Computed values

crystal & space group & system & method & remark & result & expt. \\
\hline
vanadium monoxide & Pmmn, #59 & - & r2SCAN, at 300 K with vibrations & - & volume at 300 K with vibrations by r2SCAN 9.84 Å³ per atom & VO (Fm-3m): volume = 8.57 Å³/atom (diffraction) \\
PmCu2BS4 & P3_121, #152 & - & r²SCAN & - & energy of formation -1.03 eV per atom & - \\
ScHfAu2 & Fm-3m, #225 & (211) surface & r²SCAN & - & surface energy 1.46 J/m² & - \\
Fe5CoB2 & Pmmm, #47 & - & r²SCAN & - & bulk modulus 214 GPa & - \\
TiVO3 & Pna21 & - & r2SCAN+U & - & net moment 0.00 μB per atom & - \\
Bi2MnTiO6 & P1, #1 & (100) surface & r2SCAN+U & may be polar & surface energy 0.78 J/m² & - \\
Re5RuB2 & Amm2, #38 & - & GGA-PBEsol & - & density 18.07 g/cm³; states at Fermi level 0.58 per eV per atom & - \\
calcium pyroniobate & Cc, #9 & - & a learned potential, harmonic, on a structure that the potential relaxed and DFT didn't & - & lowest optical phonon at Γ (negative if imaginary) by a learned potential 71 cm⁻¹; highest phonon at Γ without the LO shift by a learned potential 907 cm⁻¹; lowest phonon among the waves that double the cell (negative if imaginary) by a learned potential 63 cm⁻¹; most imaginary phonon (negative, or 0 if there is none) by a learned potential 0 cm⁻¹; top of the phonon spectrum by a learned potential 926 cm⁻¹; mean phonon frequency by a learned potential 350 cm⁻¹ & - \\
wurtzite-derived Mg2SbN3 & Cmc2_1, #36 & - & r2SCAN+rVV10 & - & net moment 0.00 μB per atom & - \\
KNbTe2 & R3m, #160 & - & r2SCAN+rVV10 & - & volume 27.9 Å³ per atom & - \\
LuHf3C4 & Cmmm, #65 & - & r²SCAN & - & spin polarisation of the current, negative for the minority spin 0.00 %; lowest plasma frequency of any direction 5.12 eV; highest plasma frequency of any direction 5.25 eV; resistivity times mean free path 13.2 10⁻¹⁶ Ω m²; resistivity times mean free path, along the best axis 13.2 10⁻¹⁶ Ω m²; resistivity times mean free path, along the worst axis 13.3 10⁻¹⁶ Ω m² & - \\
LiSi2C2 & R-3m & - & r²SCAN & - & shear modulus 118 GPa; Young's modulus 253 GPa & - \\
Ag9Zn2Si2 & I-43m, #217 & - & r²SCAN & - & mean linear thermal expansion at 300 K in the full quasi-harmonic approximation by r2SCAN 27.5 10⁻⁶/K; share of the positive part of the expansion at 300 K that modes with a negative Grüneisen parameter cancel, by r2SCAN 0.00 %; mismatch between 21 × 10⁻⁶/K and the mean linear thermal expansion at 300 K by r2SCAN 1.5 10⁻⁶/K & - \\
LuCuO2 & P6_3/mmc, #194 & - & r²SCAN & - & volume 14.5 Å³ per atom & - \\
Li2Cu9NiGa4S16 & P-42m, #111 & - & r²SCAN & - & bulk modulus 74 GPa & - \\
Lu2BC2 & I4/mmm, #139 & - & GGA-PBEsol & - & density 9.93 g/cm³; states at Fermi level 0.37 per eV per atom & - \\
TlNbI3Br2Cl & P1, #1 & - & r2SCAN+rVV10 & - & shear modulus 4 GPa; Young's modulus 10 GPa & - \\
Bi3ScS6 & R-3, #148 & - & derived from AMSET without the carriers' screening of phonons (r2SCAN's bands fitted to HSE06's, with spin-orbit coupling), and from the phonons' Boltzmann equation (r2SCAN+rVV10) & - & peak figure of merit with holes at 900 K for the lattice scaled from 300 K 0.55 & - \\
LiPtAsO5 & P-1, #2 & - & r²SCAN & - & energy of formation -1.26 eV per atom & - \\
Li4CoCuN2 & P6/mmm, #191 & - & HSE & - & calculated least direct gap 0.61 eV & - \\
CoVO4 & Cc & - & r2SCAN+U & - & calculated height of the onset of absorption above the band gap 0.18 eV; birefringence at 589 nm 0.795; refractive index at 589 nm 3.89 & - \\
Sc4CN3 & Pm-3m & - & r²SCAN & - & width of the hyperbolic range of photon energy 0.00 eV; chroma C* 2; lightness L* 56; redness a* -1; yellowness b* -1; least plasma energy over polarisations 4.04 eV & - \\
CaPtO3 & P21/m & - & r²SCAN & - & net moment 0.00 μB per atom & - \\
vanadium(II) fluoride & Pmn2_1, #31 & temperature: 300 & Boltzmann equation in PET-OMat, on a structure that the potential relaxed and DFT didn't & without scattering by spins & mean lattice thermal conductivity at 300 K by the Boltzmann equation in a learned potential 10.80 W/(m K); lattice thermal conductivity in its best direction at 300 K by the Boltzmann equation in a learned potential 21.26 W/(m K); lattice thermal conductivity in its worst direction at 300 K by the Boltzmann equation in a learned potential 5.04 W/(m K); ratio of the best direction's lattice thermal conductivity to the worst's at 300 K by the Boltzmann equation in a learned potential 4.22; mean lattice thermal conductivity with one isotope of each element at 300 K by the Boltzmann equation in a learned potential 10.80 W/(m K); lattice thermal conductivity along a at 300 K by the Boltzmann equation in a learned potential 21.26 W/(m K) & - \\